First-principles data

magnesium zinc oxide MgZn₃O₄ (No. 38), +2.25% strain along [001], no Poisson relaxation by GW (G0W0 from PBE) -> calculated direct gap Eg,dir 2.525 eV [lab value: Mg0.25Zn0.75O (alloy, wurtzite, P63mc): band gap = 3.8 eV (film, 300 K, optical absorption)]
O₅STi (No. 62), at 4.5 GPa by optB88-vdW -> calculated direct gap Eg,dir 2.224 eV
indium phosphide InP by HSE06 -> calculated direct gap Eg,dir 1.212 eV [lab value: band gap = 1.35 eV (300 K)]
barium strontium tungsten oxide BaSrW₂O₈ (No. 82) by HSE06@PBE -> calculated direct gap Eg,dir 6.291 eV